Calculated properties

According to r2SCAN+D3(BJ), a sheet of WMoS2Se2 (space group Pm) (1 layer) has an ionisation energy of 5.7 eV.
According to DFT-LDA, a (111)-oriented vacancy-ordered double perovskite cesium hexachlorostannate surface (6.0 Å thin film) has an electron affinity χ of 4.1 eV.
At the DFT (PBEsol) level, the (110) surface plane of Cu (copper) (space group Fm-3m, no. 225) (8.9 Å thin film) shows a DOS within ~0.2 eV of E_F of 0.285 states/eV per atom.
At the DFT-LDA level, zinc-blende CdS (space group F-43m) shows a V/N of 24 Å3/atom. When it is measured, the volume is 24.81 Å³/atom (diffraction).
According to DFT (PBE), LiNaS (space group F-43m) has a V/N of 20 Å3/atom.
According to PBE+D3(BJ), a nanosheet of Mo3SSe4Te (space group Cm, no. 8) (layer number N = 1) has an energy of cleavage of 0.6 J/m².
According to DFT (PBEsol), a (11-20)-oriented Ga2AlSbAs2 surface (space group P3m1, no. 156) (8.3 Å thin film) has an ionisation energy of 4.9 eV.
At the PBE0@PBE level, a nanosheet of Bi3SbSe4Te2 shows an ionisation energy of 6.4 eV.
At the PBEsol+D3(BJ) level, K2O6BrCl (space group R3m, no. 160) shows an average electronic part of the relative permittivity of 2.657, a mean long-wavelength refractive index of 1.630 and a n_e − n_o of -0.133.
According to r2SCAN+D3(BJ)-ATM, the (10-10) surface of K2TiF6 (space group P-3m1) (4.9 Å film) (remark: doubtful: it includes the strain energy of another functional's geometry) has an E_surf of 0.3 J/m².
At the DFT (PBEsol) level, In7P5As2 (space group P1, no. 1) shows a unit-cell parameter a of 5.937 Å, a unit-cell parameter b of 7.272 Å and a c of 9.387 Å.
At the PET-OMat-S+D3(BJ) (machine-learned potential) level, the (11-20) surface plane of InAl2P3 (indium aluminum phosphide) (space group P3m1, no. 156) (6.0 Å thin film) shows an E_surf of 1.0 J/m².
According to rev-vdW-DF2, a substitutional iodine impurity at the tellurium site in 2H-molybdenum ditelluride (site fraction 1/16) has a unit-cell parameter a of 3.536 Å, a c of 14.01 Å, a mean dopant-site bond length (CN = 3) of 2.773 Å and a volume change per atom of -0.151 %.
According to DFT (PBEsol), RhCo (space group R-3m) has a V/N of 12 Å3/atom.
According to DFT (PBEsol), rock-salt zinc oxide has a static dielectric constant of 25. When ZnO (P63mc) is measured, the static permittivity is 9 (300 K, bulk material).
At the hybrid DFT (HSE06) level, In3As2Sb (space group P3m1, no. 156) shows a computed HOMO-LUMO energy gap ΔE_HL of 0.128 eV.